Q: What does PET-OMat-S (machine-learned potential) give for rhombohedral Ge$_{5}$SSe$_{2}$Te$_{2}$ (R3m, rhombohedral) (biaxially strained by +2% in the (0001) plane)?
A: The atomic volume is 25 Å³ per atom.

Task: estimate the SevenNet-0 (machine-learned potential) result for monoclinic Sc$_{2}$Sr$_{2}$O$_{5}$ (C2/m, monoclinic) (P = 10 GPa).
Answer: atomic volume 13 Å³ per atom

Q: What does r2SCAN+D3(BJ) give for wurtzite ZnTe (P63mc) (+4.5% uniaxial strain along [0001])?
A: The atomic volume is 29 Å³ per atom.
In experiments on unstrained ZnTe (P63mc), the volume is 27.59 Å³/atom (diffraction).

Q: What does DFT (PBEsol) give for tetragonal AuNiTi$_{2}$ (P4mm, tetragonal) (biaxially strained by +1.2% in the (100) plane)?
A: The atomic volume is 15 Å³ per atom.

Task: estimate the HSE12s result for tetragonal Co$_{2}$ZrBa (P4/mmm, tetragonal) (remark: doubtful).
Answer: atomic volume 23 Å³ per atom

Task: estimate the vdW-DF2 result for rhombohedral CaGeF$_{6}$ (R$\bar{3}$m, rhombohedral).
Answer: atomic volume 12 Å³ per atom

Q: What does r2SCAN+SOC give for trigonal SnYRbBr$_{6}$ (P312, trigonal)?
A: The atomic volume is 40 Å³ per atom.

Q: What does DFT (PBEsol) give for orthorhombic Cd$_{2}$Be$_{2}$SeTe$_{3}$ (Amm2, orthorhombic)?
A: The atomic volume is 26 Å³ per atom.

Task: estimate the DFT (PBEsol) result for rhombohedral Hg$_{7}$S$_{2}$Se$_{2}$Te$_{3}$ (R3m, rhombohedral).
Answer: atomic volume 30 Å³ per atom

Q: What does SCAN give for cubic ScLiC (F$\bar{4}$3m, cubic) ([111] axis strained uniaxially by +1%)?
A: The atomic volume is 12 Å³ per atom.

Task: estimate the PET-OMat-S (machine-learned potential) result for cubic Ga$_{3}$AlPt$_{4}$Ge$_{4}$ (P$\bar{4}$3m, cubic).
Answer: atomic volume 18 Å³ per atom

Task: estimate the r2SCANh+SOC result for tetragonal TaLaO$_{4}$ (I4$_{1}$/a, tetragonal) (biaxially strained by +2.4% in the (001) plane).
Answer: atomic volume 14 Å³ per atom
Measurements on unstrained TaLaO4 (Cmc21) find a volume of 13.72 Å³/atom (diffraction).

Task: estimate the vdW-DF3-opt2 result for orthorhombic Mo$_{2}$VTiN$_{2}$ (Imm2, orthorhombic).
Answer: atomic volume 11 Å³ per atom

Q: What does rigid-ion Morse (force field) give for SrSiO3 (Pm-3m)?
A: The atomic volume is 10 Å³ per atom.
Experimentally, SrSiO3 (C2/c) has a volume of 14.92 Å³/atom (293 K, diffraction).

Task: estimate the SCAN result for tetragonal Au$_{2}$Mg$_{2}$Ca (I4/mmm, tetragonal).
Answer: atomic volume 22 Å³ per atom

Q: What does optB88-vdW give for trigonal SnZrS$_{3}$Te (P3m1, trigonal)?
A: The atomic volume is 26 Å³ per atom.

Q: What does DFT (PBEsol) give for MgCd2Zn5Se8 (P3m1)?
A: The atomic volume is 24 Å³ per atom.

Q: What does r2SCAN+D3(BJ) give for orthorhombic Y$_{2}$CaO$_{4}$ (Cmcm, orthorhombic)?
A: The atomic volume is 14 Å³ per atom.

Task: estimate the HSE06 hybrid DFT result for rhombohedral V$_{2}$GeO (R3m, rhombohedral) (remark: doubtful: the cell isn't fully relaxed).
Answer: atomic volume 11 Å³ per atom

Task: estimate the WC result for MgHgZn2Se4 (P-4m2) (-1.5% biaxial strain in the (001) plane).
Answer: atomic volume 25 Å³ per atom

Task: estimate the rVV10 result for 3R-WSe$_{2}$.
Answer: atomic volume 21 Å³ per atom
In the lab, WSe2 (P63/mmc) shows a volume of 20.15 Å³/atom (diffraction).

Task: estimate the DFT (PBEsol) result for cubic NbAlSr$_{2}$O$_{6}$ (Fm$\bar{3}$m, cubic) ([111] axis strained uniaxially by +1.5%).
Answer: atomic volume 12 Å³ per atom

Q: What does HSE06 hybrid DFT give for HfPtAg (I4mm)?
A: The atomic volume is 18 Å³ per atom.

Q: What does TM give for NiAs-type ScTe ([11$\bar{2}$0] axis strained uniaxially by +3%)?
A: The atomic volume is 25 Å³ per atom.

Task: estimate the AM05 result for monoclinic HfRb$_{2}$Br$_{4}$I$_{2}$ (C2/m, monoclinic).
Answer: atomic volume 41 Å³ per atom

Task: estimate the DFT (PBEsol) result for In3BAs3Sb (Pmm2).
Answer: atomic volume 25 Å³ per atom

Q: What does DFT (PBEsol) give for orthorhombic Zn$_{2}$CdMgO$_{4}$ (Pmm2, orthorhombic)?
A: The atomic volume is 13 Å³ per atom.

Q: What does DFT (PBEsol) give for RbIn4I5 (I4/m) (+1.5% biaxial strain in the (001) plane)?
A: The atomic volume is 42 Å³ per atom.

Task: estimate the PET-OMat-S (machine-learned potential) result for MgIr2In (P4/mmm).
Answer: atomic volume 16 Å³ per atom

Task: estimate the DFT (PBEsol) result for rhombohedral Cd$_{2}$Pt$_{2}$SSe$_{3}$ (R3m, rhombohedral).
Answer: atomic volume 19 Å³ per atom

Q: What does DFT-LDA give for monoclinic ZnSr$_{2}$O$_{2}$Br$_{2}$ (C2/m, monoclinic) (biaxially strained by +1% in the (100) plane)?
A: The atomic volume is 21 Å³ per atom.

Task: estimate the HSE06 hybrid DFT result for trigonal ZnBaO$_{2}$ (P3$_{1}$21, trigonal) ([1$\bar{1}$00] axis strained uniaxially by -3%).
Answer: atomic volume 17 Å³ per atom
Experimentally, unstrained ZnBaO2 (P3121) has a volume of 17.00 Å³/atom (diffraction).